Calculated properties

Au5Sb3 in Pmm2, Pb substituting for Sb (site 1 of 3), 1 in 12 by DFT (PBEsol) (remark: doubtful) -> DOS within ~0.4 eV of E_F 0.372 states/eV per atom
rhombohedral NiCu2Al in R3m, rhombohedral by DFT (r2SCAN) -> DOS within ~0.2 eV of E_F 0.421 states/eV per atom, Fermi velocity averaged over the Fermi surface 5.608 10⁵ m/s
monoclinic ordered Cd0.5Hg0.5Te in P21/c, monoclinic, neutral vacancy on the cadmium sublattice, 32-atom cell by GW (G₀W₀@r2SCAN) -> theoretical widest band gap in the vicinity of the Fermi level 1.123 eV, theoretical HOMO-LUMO gap 1.123 eV
orthorhombic Ti12C3ON2 in Cmm2, orthorhombic by MACE-MPA-0 (machine-learned potential) -> formation energy from the elements -1.12 eV/atom
Ba5Ga2Al3Sn in P-6m2 by PET-MAD-S 1.6 (machine-learned potential) -> Voigt–Reuss–Hill shear modulus 23.12 GPa, Hill-averaged Young's modulus 56.61 GPa, elastic modulus C11 64.33 GPa, elastic modulus C12 16.72 GPa, elastic modulus C13 19.20 GPa, elastic modulus C33 69.40 GPa
(11-20) trigonal In4N3As surface in P3m1, trigonal, 9.2 Å film by hybrid DFT (HSE06) -> ionization potential (IP) 4.78 eV
Ti3V in Cmcm, (110) surface, 10.8 Å film by WC (remark: doubtful: it includes the strain energy of another functional's geometry) -> E_surf 2.15 J/m²
TaCoAl2 in P4/mmm, neutral Al vacancy, 32-atom cell by MS1 -> DOS within ~0.4 eV of E_F 0.392 states/eV per atom
Ni2Al5 in C2/c, (001) surface, 16.5 Å film by DFT (r2SCAN) -> work function 4.46 eV
monoclinic ordered Hf0.5Ti0.5Te2 in P2/m, monoclinic, lutetium-for-hafnium substitution, 1 in 4 by rVV10 -> DOS within ~0.4 eV of E_F 0.398 states/eV per atom
hexagonal NbCoP in P-62m, hexagonal by PET-OMat-S (machine-learned potential) -> K_0 207 GPa
Ga2TeS4 in C2/m by HSE06+D3(BJ) (remark: doubtful: it includes the strain energy of another functional's geometry) -> formation energy from the elements -0.60 eV/atom
rhombohedral ordered CdS0.125Se0.125Te0.75 in R3m, rhombohedral by DFT (PBEsol) -> theoretical widest band gap in the vicinity of the Fermi level 0.253 eV, theoretical HOMO-LUMO gap 0.253 eV
rhombohedral Hf6O in R-3, rhombohedral, zirconium-for-hafnium substitution, 1 in 24 by hybrid DFT (HSE06) (remark: doubtful: it includes the strain energy of another functional's geometry) -> ΔE_sub -0.04 eV
(101) tetragonal Hf4NiSi surface in P4/mcc, tetragonal, 4.0 Å film by hybrid DFT (HSE06) -> work function 3.87 eV
monoclinic Y3Ge2Si2 in C2/m, monoclinic by hybrid DFT (HSE06) -> DOS within ~0.2 eV of E_F 0.367 states/eV per atom
(100) orthorhombic AgAlS2 surface in Pna21, orthorhombic, 6.6 Å film by hybrid DFT (HSE06) -> theoretical minimum direct band gap 3.193 eV [experiment: bulk AgAlS2 (I-42d): band gap = 3.13 eV (single crystal, room-temperature gap)]
lacunar spinel V4AlS8 in F-43m, cubic by PBEsol+DMFT (remark: doubtful: the result may owe much to the strain of another method's geometry) -> largest paramagnetic-state d-shell local moment at long times 0.680 μ_B, max. instantaneous d moment 1.924 μ_B
orthorhombic ordered Sn0.25Ge0.75 in Cmcm, orthorhombic by optB88-vdW -> volume per atom 27.6 Å³ per atom
(110) monoclinic BaAgInP2 surface in C2/m, monoclinic, 8.1 Å film by hybrid DFT (HSE06) -> average nearest-neighbour interatomic distance 2.605 Å, slab thickness d between the centres of the outermost atoms 6.811 Å, shortest interatomic contact 2.435 Å
orthorhombic Pd4Hg3 in Immm, orthorhombic by DFT (PBEsol) -> DOS within ~0.4 eV of E_F 0.370 states/eV per atom, Voigt–Reuss–Hill shear modulus 34.58 GPa, Hill-averaged Young's modulus 96.43 GPa, maximum zone-centre vibrational frequency of the computational cell 185.2 1/cm, isotropic Poisson ratio (VRH) 0.394, polycrystalline longitudinal sound velocity 3.675 km/s
monoclinic VPt2S4Te2 in C2/m, monoclinic, two-dimensional crystal, 1 layer by HISS -> theoretical VBM–CBM gap 0.00 eV
monoclinic La2Pd4Pt2Ga in C2/m, monoclinic by DFT (PBEsol) -> formation energy from the elements -0.85 eV/atom
(110) tetragonal Sc3Ir2Cu surface in P4/mmm, tetragonal, 6.7 Å film by HSE03+SOC -> theoretical VBM–CBM gap 0.00 eV
triclinic ordered Mg0.25Hg0.25Zn0.5Te0.5Se0.5 in P1, triclinic by DFT (PBEsol) -> K_0 49 GPa
kotulskite (PdTe), hafnium-for-palladium substitution, 1 in 16 by DFT (PBEsol) -> DOS within ~0.4 eV of E_F 0.536 states/eV per atom
tetragonal La5Ag2Sn in I4/mcm, tetragonal, neutral vacancy on the tin sublattice, 32-atom cell by HSEsol -> DOS within ~0.4 eV of E_F 0.961 states/eV per atom
tetragonal WPt6Ni in P4/mmm, tetragonal, iridium-for-platinum substitution (next to 8 Pt and 4 W), 1 in 24 by HISS -> DOS within ~0.4 eV of E_F 0.418 states/eV per atom, spin polarization ratio near the Fermi energy -17.25 %, total magnetization of the cell 5.943 μ_B, largest atomic spin magnetic moment 0.994 μ_B
PdCuAl2 in P4/mmm by TM -> DOS within ~0.4 eV of E_F 0.207 states/eV per atom
monoclinic SnGeBi2Se5 in Cm, monoclinic by hybrid DFT (HSE06) -> shortest interatomic contact 2.521 Å
ordered Sn0.75Ge0.25SSe, neutral sulfur on the selenium site (site 3 of 4) in a sheet, 36-atom cell, from the pure elements by r2SCAN+SOC (remark: doubtful: it includes the strain energy of another functional's geometry) -> formation enthalpy -0.18 eV
monoclinic Mg4LaZn8 in C2/m, monoclinic, neutral zinc on the magnesium site (site 1 of 2), 26-atom cell, from the pure elements by r2SCAN+SOC (remark: doubtful: it includes the strain energy of another functional's geometry) -> formation enthalpy 0.09 eV